Computed values

crystal	symmetry	theory	result	lab value
trigonal sodium niobate	P-31c	r²SCANh	atomic volume 13.0 Å³/atom	NaNbO3 (Pbcm): volume 11.92 Å³/atom (diffraction)
cubic GeMg₃N	Pm-3m	r²SCAN	bulk modulus B0 87 GPa	-